Calculated properties

Calculations on the (010) surface of AlGaInAs3 (space group No. 8) (4.1 Å thick) with revPBE yield an electron affinity χ of 3.35 eV. With HSE06@PBE, we obtain for Pt3Ca2O8 (space group No. 166) a calculated largest Eg near the Fermi energy of 2.868 eV and a calculated occupied-unoccupied gap of 2.868 eV. With HSE06@PBE, we obtain for the (11-20) surface of Cd2SeTe (space group P3m1) (9.1 Å film) an electron affinity χ of 3.96 eV. Calculations on Cu8CdMg3 (space group No. 115) with DFT-PBEsol yield a formation energy from the elements of -0.11 eV per atom. Calculations on the (010) surface of MoWNbC3 (space group No. 38) (7.4 Å thick) with DFT-PBE yield a surface formation energy of 3.04 J/m2. Calculations on AlInPSb (space group No. 156) with PET-OMAD-S (machine-learned potential) (remark: without LO-TO splitting) yield a highest-frequency Γ mode without LO–TO splitting of 348 cm-1. Calculations on ZnAuTi4 (space group No. 12) with PW91 yield an atomic volume of 16.8 Å³/atom. Calculations on a neutral Ti vacancy in Heusler TiAlRu2 (space group Fm-3m) (32-atom cell, from the pure elements) with PET-MAD-S 1.6 (machine-learned potential) yield a ΔEf of 5.69 eV. Calculations on a sheet of SnGeSb4Se8 with DFT (LDA) (remark: doubtful) yield an E_vac − E_VBM of 5.44 eV. Calculations on the (11-20) surface of RhCo (space group R-3m) (5.2 Å film) with DFT-PBEsol yield a mean density of states in a window of roughly ±0.2 eV centred on EF of 1.390 states/eV per atom, a spin polarization near the Fermi level of -28.61 % and a maximum site-projected spin moment of 2.001 μB. With PBEsol+D3, we obtain for a freestanding sheet of ZnSn3O4 (space group No. 107) (2-layer-thick film) (remark: doubtful) an E_vac − E_VBM of 4.99 eV. With PET-MAD-S 1.6 (machine-learned potential), we obtain for the (11-20) surface of AlGa2In2As5 (space group No. 160) (4.2 Å thick) a surface formation energy of 0.52 J/m2. With MS2, we obtain for a (10-10) film of Na3Bi (about 9 Å thick) a work function Φ of 3.09 eV. With PBE+D4, we obtain for Ga4Se3S3 (space group No. 1) a direction-averaged hole mass mh (harmonic mean) of 0.405 m_0. With DFT-PBEsol, we obtain for the (010) surface of Sn8AuPd (space group No. 21) (11.7 Å thick) a mean density of states in a window of roughly ±0.2 eV centred on EF of 0.452 states/eV per atom. With DFT-r2SCAN, we obtain for the (11-20) surface of CuPt-ordered Ga2PAs (space group No. 160) (7.8 Å thick) (remark: doubtful: it includes the strain energy of another functional's geometry) a surface formation energy of 0.78 J/m2. Calculations on a neutral Ni-on-Zn antisite (NiZn) in ZnNi2Ge (space group No. 225) (relative to the pure elements, supercell of 32 atoms) with WC (remark: doubtful: it includes the strain energy of another functional's geometry) yield a ΔEf of 0.17 eV. With DFT-PBEsol, we obtain for the (110) surface of VFe2Al (space group Fm-3m) (4.0 Å film) (remark: doubtful) a mean density of states in a window of roughly ±0.2 eV centred on EF of 1.466 states/eV per atom. Calculations on the (110) surface of sphalerite-type CdTe (11.7 Å thick) with MS2 yield an electron affinity χ of 3.94 eV. In experiments on CdTe (cubic, F-43m), the electron affinity is 4.28 eV. With DFT-r2SCAN, we obtain for GaAl2N3 (space group P3m1) a calculated largest Eg near the Fermi energy of 3.437 eV and a calculated occupied-unoccupied gap of 3.437 eV. Measurements on GaAl2N3 (alloy, P63mc) find a band gap of 4.87 eV (film, optical transmittance and reflectance). With DFT-PBEsol, we obtain for a neutral missing O atom (VO) (site 4 of 6) in Ti3SrBa2O9 (space group No. 99) (simulation box of 30 atoms) a maximum atomic displacement in the host lattice of 0.271 Å. With PBE+D3(BJ), we obtain for a freestanding sheet of SbVC2 (space group No. 160) (2-layer-thick film) a cleavage energy Ecl of 0.46 J/m2. With revTPSS, we obtain for a freestanding sheet of SnGeBi4Se8 (remark: doubtful) a work function Φ of 5.58 eV. Calculations on the neutral O interstitial (O_i) in V2H (space group No. 141) (simulation box of 24 atoms) with DFT-r2SCAN yield a maximum atomic displacement in the host lattice of 0.315 Å. Calculations on the (110) surface of B1 PbSe (4.3 Å thick) with DFT-PBEsol yield a calculated minimum direct energy gap of 1.739 eV. In experiments on bulk PbSe (rocksalt, Fm-3m), the smallest direct gap is 0.29 eV (300 K, direct). Calculations on the (10-10) surface of wurtzite AlAs (space group P63mc) (3.5 Å film) with DFT-HSE06 yield a calculated band-gap energy of 3.33 eV. In experiments on bulk AlAs (phase not stated), the band gap is 2.24 eV (4 K). With DFT (LDA), we obtain for a freestanding sheet of 3R graphite (C) (3-layer-thick film) (remark: doubtful) a work function Φ of 4.58 eV. In the lab, C (graphene, P63/mmc) shows a work function of 4.6 eV (monolayer). With DFT-r2SCAN, we obtain for the (010) surface of CrAs (space group Pnma) (5.4 Å film) a magnetic moment of 1.51 μB per atom. With PBEsol+U, we obtain for Ti2PbBaO6 (space group No. 107) (remark: doubtful: it includes the strain energy of another functional's geometry) an energy of mixing ΔE_mix (reference states: BaTiO3 and PbTiO3, both in space group P4mm) of 20.11 meV atom⁻¹. With DFT-PBE, we obtain for Zn substituting for Ga in wurtzite GaAs (space group P63mc) (1 in 24) a lattice parameter a of 4.060 Å, a lattice parameter c of 6.695 Å, an average nearest-neighbor distance at the 4-coordinate dopant site of 2.466 Å and a change in cell volume per atom of -0.251 %. Calculations on a (0001)-oriented film of Co (≈8 Å thick, Co → Pd substitution at the outermost Co sites) with RPBE yield a work function Φ of 4.73 eV. With DFT-PBEsol, we obtain for Ga substituting for Zn (GaZn) in stannite-type ZnCu2GeTe4 (1 out of 4) a calculated occupied-unoccupied gap of 0.000 eV.